| Compound | Space group | Case | Functional | Remark | Result | observed |
|---|---|---|---|---|---|---|
| alpha-SnS | Pnma | -1% uniaxial strain along [001] | optPBE-vdW | - | V/N 26.1 A^3/atom | unstrained SnS (Pnma): volume = 24.31 Å³/atom (diffraction) |
| beta-CuRbC2 | - | - | HISS+SOC | - | theoretical band gap Eg 3.47 eV | - |
| Si3C | No. 12 | biaxial ε∥ = -1.5%, (001) plane | r2SCAN-L | - | DOS near EF (about ±0.2 eV) 0.247 states/eV per atom | - |
| Zn2Au2ZrSr | No. 164 | - | LDA | - | formation energy per atom -0.56 eV per atom | - |
| BiSbSe2Te | No. 11 | P = 3 GPa | HSE06+D3(BJ) | - | V/N 26.5 A^3/atom | - |
| Al3Ir3Ti2HfMg3 | No. 44 | - | mBEEF | - | formation energy per atom -0.71 eV per atom | - |
| Au2ScHgSi2 | No. 187 | biaxial ε∥ = +4.5%, (0001) plane | M06-SX | - | DOS near EF (about ±0.2 eV) 0.234 states/eV per atom | - |
| TaNi2Si2 | I4/mmm | - | r²SCAN | - | V/N 12.6 A^3/atom | - |
| Ga2IrRhBa | No. 119 | - | LDA | - | DOS near EF (about ±0.2 eV) 0.297 states/eV per atom | - |
| MnP-type nickel monosilicide | - | -2% uniaxial strain parallel to [100] | GFN1-xTB (tight binding) | doubtful: it relaxed to a cell whose proportions differ from the given one's by over 8% | E(ε) − E(0) 1.839 meV atom⁻¹; tension-positive uniaxial stress -1.284 GPa | - |
| BiIn4 | No. 164 | - | HISS | - | DOS near EF (about ±0.2 eV) 0.365 states/eV per atom | - |
| CGe2Pb2Si3 | No. 5 | - | r²SCAN | - | V/N 21.9 A^3/atom | - |
| cadmium sulfate (CdSO4) | No. 63 | - | PBEsol | without LO-TO splitting | maximum zone-center phonon frequency (no LO-TO splitting) 1178 cm^-1 | - |
| SnPb2MgTe4 | No. 12 | P = 3 GPa | LDA (VWN) | - | theoretical band gap Eg 0.25 eV | - |
| Ag2MgSbS4 | No. 121 | - | PBEsol | - | DOS near EF (about ±0.2 eV) 0.375 states/eV per atom; Hill shear modulus 8.65 GPa; E_Hill 24.71 GPa; elastic tensor component C11 68.06 GPa; elastic tensor component C12 54.95 GPa; elastic tensor component C13 53.22 GPa | - |
| Ru2YGe2 | No. 139 | - | PBEsol | - | ρ(300 K) 21.0 uOhm cm | - |
| BiSb3STe5 | No. 6 | - | SevenNet-0+D3(BJ) (machine-learned potential) | - | Hill shear modulus 11.99 GPa; E_Hill 32.74 GPa; Poisson's ratio from the Hill-averaged bulk and shear moduli 0.365 | - |
| In2CO | R-3m | - | HSE06 | - | V/N 14.6 A^3/atom | - |
| LiBiOSe | P4/nmm | -1.5% biaxial strain in the (001) plane | r²SCAN | - | unit-cell edge length a 3.914 angstrom; unit-cell edge length c 9.119 angstrom; density 7.391 g cm⁻³; average distance from each atom to its closest neighbor 2.422 angstrom; shortest O–X distance (X in the first shell) 2.322 angstrom; maximum first-shell bond length around oxygen 2.322 angstrom | - |
| Zn2GeSiP4 | No. 82 | - | r2SCAN+D3(BJ)-ATM | - | orientationally averaged effective hole mass (harmonic average) 0.295 m_e | - |
| Co2CsP2 | No. 139 | +1.6% uniaxial strain parallel to [001] | PBEsol | without LO-TO splitting | maximum zone-center phonon frequency (no LO-TO splitting) 400 cm^-1 | - |
| CdAgNaGeSe4 | No. 82 | -0.5% uniaxial strain parallel to [100] | TASK | - | theoretical band gap Eg 2.09 eV | - |
| Pb5C4Ge | I-4m2 | - | rev-vdW-DF2 | - | DOS near EF (about ±0.2 eV) 0.153 states/eV per atom | - |
| Cu2ZnSiS2Se2 | Fmm2 | - | BLYP | doubtful | orientationally averaged effective hole mass (harmonic average) 0.296 m_e | - |
| CuLi5O4 | No. 12 | - | r2SCAN+D3(BJ) | - | εs 7.8 | - |
| Sc3As2 | No. 166 | - | HISS | - | V/N 22.3 A^3/atom | Sc3As2 (Pnma): volume = 20.49 Å³/atom (diffraction) |
| Cs4BaSr3Bi4 | I-42m | +1.6% biaxial strain in the (001) plane, other dimensions held | PBEsol+D3(BJ) | - | theoretical band gap Eg 0.56 eV | - |
| WScN3 | No. 11 | - | r²SCAN | - | direction-averaged optical dielectric constant 7.473; orientationally averaged refractive index in the long-wavelength limit 2.734 | - |
| PbNa2I4 | No. 65 | biaxial ε∥ = -1.2%, (001) plane | r²SCAN | without LO-TO splitting | maximum zone-center phonon frequency (no LO-TO splitting) 155 cm^-1 | - |
| CuZr2P | No. 38 | - | HSE06 | without LO-TO splitting | maximum zone-center phonon frequency (no LO-TO splitting) 350 cm^-1 | - |
| Gd3Pd2Rh4In3 | Imm2 | - | PBEsol | - | average distance from Rh to its 8 nearest neighbors 2.869 angstrom | - |
| IrSbSe | Pmn21 | - | PBEsol | - | lowest ω_opt(Γ) (< 0 if imaginary) 91.78 cm^-1 | - |